Calculated properties

At the r²SCAN+rVV10 level, CsPbF3 (P4mm) shows a volume of 21.9 Å³ per atom. In experiments on CsPbF3 (Pm-3m), the volume is 21.77 Å³/atom (diffraction).

At the r²SCAN+U level, monoclinic V2Ti3O11 (C2) shows a volume of 11.6 Å³ per atom.

At the PBEsol level, monoclinic Cr2LiTe4 (C2/m) shows a phonon-limited resistivity at 300 K along the best direction of 34.01 μΩ cm, a mean spin polarisation of a current that phonons alone scatter of -39 %, a size of the mean spin polarisation of a current that phonons alone scatter of 39 % and a largest spin polarisation along any direction of a current that phonons alone scatter of 54 %.

At the r²SCAN, with independent particles level, hexagonal rhenium triboride (P63/mmc) shows a film's extinction coefficient k at 193 nm of 1.97 and a film's refractive index n at 193 nm of 2.27.